DFT results

When orthorhombic RuIr3 (space group Pmmm, orthorhombic) is calculated with rSCAN, the electronic DOS in a window of about ±0.2 eV centered on the Fermi energy is 0.925 states/eV per atom. When tetragonal IrPt4Al5 (space group P4/m, tetragonal) is calculated with DFT-PBEsol (remark: doubtful), the electronic DOS in a window of about ±0.2 eV centered on the Fermi energy is 0.311 states/eV per atom. When TiMoSSe3 (space group P3m1) (+1.6% biaxial strain in the (0001) plane, other dimensions held) is calculated with GFN1-xTB (tight binding) (remark: doubtful: it relaxed to a cell whose proportions differ from the given one's by over 8%), the electronic DOS in a window of about ±0.2 eV centered on the Fermi energy is 0.650 states/eV per atom, the E_strained − E_unstrained is 4.835 meV atom⁻¹ and the mean in-plane normal stress in the tension-positive convention is 2.332 GPa. We ran DFT-PBEsol on tetragonal Pt3Zn (space group I4/mmm, tetragonal) (at the lattice parameters of Ir3Zn) and found that its electronic DOS in a window of about ±0.2 eV centered on the Fermi energy is 1.040 states/eV per atom, its mean Fermi velocity ⟨vF⟩ is 2.883 10⁵ m/s, its polarization-averaged intraband plasma energy is 4.831 eV, its intraband plasma energy for polarisation parallel to the basal plane is 4.989 eV, its direction-averaged ρλ is 8.813 10⁻¹⁶ Ω m² and its basal-plane resistivity scaling figure of merit (ρ0λ) is 7.515 10⁻¹⁶ Ω m². We ran MS-B86bl on Mn3FeAl4 (space group P4/mmm) (remark: doubtful: it relaxed to a cell whose proportions differ from the given one's by over 8%) and found that its electronic DOS in a window of about ±0.2 eV centered on the Fermi energy is 0.466 states/eV per atom, its spin polarisation near the Fermi level is -37.33 % and its maximum atom-resolved spin moment is 2.586 μ_B. When tetragonal LaHgBiO (space group P4/nmm, tetragonal) is calculated with DFT (LDA), the electronic DOS in a window of about ±0.2 eV centered on the Fermi energy is 0.262 states/eV per atom. We ran LDA+SOC on BaScAu2 (space group P4/mmm) and found that its electronic DOS in a window of about ±0.2 eV centered on the Fermi energy is 0.816 states/eV per atom and its mean Fermi velocity ⟨vF⟩ is 3.907 10⁵ m/s. When monoclinic ZrSeTe (space group C2/m, monoclinic) (+1.6% strain along the [100] axis, no transverse cell relaxation) is calculated with BEEF-vdW, the electronic DOS in a window of about ±0.2 eV centered on the Fermi energy is 0.140 states/eV per atom. We ran DFT (r2SCAN) on orthorhombic Ru2Cu2Zn3Cd (space group Fmmm, orthorhombic) (+2% equibiaxial strain in (001), other strain components zero) and found that its electronic DOS in a window of about ±0.2 eV centered on the Fermi energy is 0.406 states/eV per atom, its E_strained − E_unstrained is 12.01 meV atom⁻¹ and its mean in-plane normal stress in the tension-positive convention is 6.582 GPa. When tetragonal TaRu (space group P4/nmm, tetragonal) is calculated with DFT-PBEsol, the electronic DOS in a window of about ±0.2 eV centered on the Fermi energy is 0.888 states/eV per atom, the mean Fermi velocity ⟨vF⟩ is 3.161 10⁵ m/s, the polarization-averaged intraband plasma energy is 4.809 eV, the intraband plasma energy for polarisation parallel to the basal plane is 5.300 eV, the bare c-axis plasma frequency ωp,c is 3.636 eV and the direction-averaged ρλ is 9.563 10⁻¹⁶ Ω m². When cubic YPt5 (space group F-43m, cubic) (at the lattice parameters of YAu5) is calculated with DFT (r2SCAN), the electronic DOS in a window of about ±0.2 eV centered on the Fermi energy is 0.955 states/eV per atom. Experiment gives unstrained Co (P63/mmc) an ordered moment of 1.71 μB (powder, for Co). When hcp Co (space group P63/mmc) (+2% uniaxial strain along [1-100]) is calculated with PBEsol+SOC, the electronic DOS in a window of about ±0.2 eV centered on the Fermi energy is 0.862 states/eV per atom, the maximum atom-resolved spin moment is 1.589 μ_B and the largest single-atom μ_orb (magnitude) is 0.073 μ_B. We ran DFT (r2SCAN) on Hf2GaSb3 (space group P-4m2) and found that its electronic DOS in a window of about ±0.2 eV centered on the Fermi energy is 0.344 states/eV per atom, its polarization-averaged intraband plasma energy is 4.089 eV, its intraband plasma energy for polarisation parallel to the basal plane is 4.781 eV, its direction-averaged ρλ is 21.29 10⁻¹⁶ Ω m² and its basal-plane resistivity scaling figure of merit (ρ0λ) is 15.65 10⁻¹⁶ Ω m². When rhombohedral Hf2V3Rh (space group R-3m, rhombohedral) is calculated with hybrid DFT (HSE06), the electronic DOS in a window of about ±0.2 eV centered on the Fermi energy is 0.289 states/eV per atom. We ran TPSS on cubic ZnPd2Cu (space group Fm-3m, cubic) (at the lattice parameters of MgPd2Cu) and found that its electronic DOS in a window of about ±0.2 eV centered on the Fermi energy is 0.179 states/eV per atom and its mean Fermi velocity ⟨vF⟩ is 9.354 10⁵ m/s. We ran DFT (r2SCAN) on Ta2NbVN4 (space group Pmm2) and found that its electronic DOS in a window of about ±0.2 eV centered on the Fermi energy is 0.059 states/eV per atom. We ran r2SCAN+rVV10 on Mn2CoB2 (space group Cmmm) and found that its electronic DOS in a window of about ±0.2 eV centered on the Fermi energy is 0.346 states/eV per atom, its spin polarisation near the Fermi level is 45.93 % and its maximum atom-resolved spin moment is 2.783 μ_B. When VSnS2Se2 (space group P-3m1) (+1% biaxial strain in the (0001) plane) is calculated with r2SCAN+D3(BJ), the electronic DOS in a window of about ±0.2 eV centered on the Fermi energy is 0.299 states/eV per atom, the spin polarisation near the Fermi level is 83.39 %, the maximum atom-resolved spin moment is 1.387 μ_B, the E_strained − E_unstrained is 2.037 meV atom⁻¹ and the mean in-plane normal stress in the tension-positive convention is 1.461 GPa. We ran TM on trigonal Pd2In3 (space group P-3m1, trigonal) (-1.6% biaxial strain parallel to (0001)) and found that its electronic DOS in a window of about ±0.2 eV centered on the Fermi energy is 0.275 states/eV per atom. When tetragonal BaAgN2 (space group P4/mmm, tetragonal) (at the lattice parameters of BaAgO2) is calculated with OFR2, the electronic DOS in a window of about ±0.2 eV centered on the Fermi energy is 1.188 states/eV per atom and the mean Fermi velocity ⟨vF⟩ is 3.083 10⁵ m/s. We ran DFT (LDA) on rhombohedral MgLaAg2 (space group R-3m, rhombohedral) and found that its electronic DOS in a window of about ±0.2 eV centered on the Fermi energy is 0.742 states/eV per atom and its mean Fermi velocity ⟨vF⟩ is 4.709 10⁵ m/s. We ran hybrid DFT (HSE06) on hexagonal Zr3AgAl3Si2 (space group P-62m, hexagonal) and found that its electronic DOS in a window of about ±0.2 eV centered on the Fermi energy is 0.421 states/eV per atom. When cubic Lu3ZrO (space group Pm-3m, cubic) is calculated with DFT-PBEsol, the electronic DOS in a window of about ±0.2 eV centered on the Fermi energy is 1.191 states/eV per atom, the arithmetic mean of the Voigt and Reuss shear moduli is 44.10 GPa, the E_VRH is 113.5 GPa, the elastic modulus C11 is 121.2 GPa, the elastic modulus C12 is 72.39 GPa and the elastic modulus C44 is 65.52 GPa. We ran rev-vdW-DF2 on tetragonal TaPt8 (space group I4/mmm, tetragonal) and found that its electronic DOS in a window of about ±0.2 eV centered on the Fermi energy is 0.873 states/eV per atom. We ran DFT-PBEsol on CuAgHgSnSe2Te2 (space group C2) (+0.8% biaxial strain in the (010) plane) and found that its electronic DOS in a window of about ±0.2 eV centered on the Fermi energy is 0.103 states/eV per atom, its E_strained − E_unstrained is 0.523 meV atom⁻¹ and its mean in-plane normal stress in the tension-positive convention is 0.354 GPa. When rhombohedral Y2N (space group R-3m, rhombohedral) is calculated with PBEsol+U+SOC, the electronic DOS in a window of about ±0.2 eV centered on the Fermi energy is 0.896 states/eV per atom. We ran hybrid DFT (HSE06) on TaMoW2 (space group Fm-3m) and found that its electronic DOS in a window of about ±0.2 eV centered on the Fermi energy is 0.307 states/eV per atom. We ran MS-PBEl on Cr4Ru (space group I4/m) (+2% biaxial strain in the (001) plane) and found that its electronic DOS in a window of about ±0.2 eV centered on the Fermi energy is 1.111 states/eV per atom, its E_strained − E_unstrained is 15.24 meV atom⁻¹ and its mean in-plane normal stress in the tension-positive convention is 9.898 GPa. When Ta2WNb (space group F-43m) is calculated with TM, the electronic DOS in a window of about ±0.2 eV centered on the Fermi energy is 1.049 states/eV per atom and the mean Fermi velocity ⟨vF⟩ is 6.106 10⁵ m/s. When tetragonal ditantalum silicide (space group P4/nmm, tetragonal) is calculated with BEEF-vdW, the electronic DOS in a window of about ±0.2 eV centered on the Fermi energy is 0.503 states/eV per atom. When monoclinic Ba2YZrO6 (space group C2/m, monoclinic) is calculated with PBEsol+SOC, the electronic DOS in a window of about ±0.2 eV centered on the Fermi energy is 1.046 states/eV per atom. We ran DFT (r2SCAN) on orthorhombic Ti2VSi6 (space group C222, orthorhombic) and found that its electronic DOS in a window of about ±0.2 eV centered on the Fermi energy is 0.320 states/eV per atom.